Task: estimate the MEAM (force field) result for TiN (+2.4% [111] uniaxial strain, lateral dimensions fixed).
Answer: strain energy per atom 9.235 meV atom⁻¹ and stress along the uniaxial loading direction (positive for tension) 12.62 GPa

Q: What does PET-OMat-S (machine-learned potential) give for InN ((0001) biaxial strain, ε = +2.4%)?
A: The cell volume per atom is 16.6 Å³ per atom.
Experimentally, unstrained InN (P63mc) has a volume of 15.39 Å³/atom (diffraction).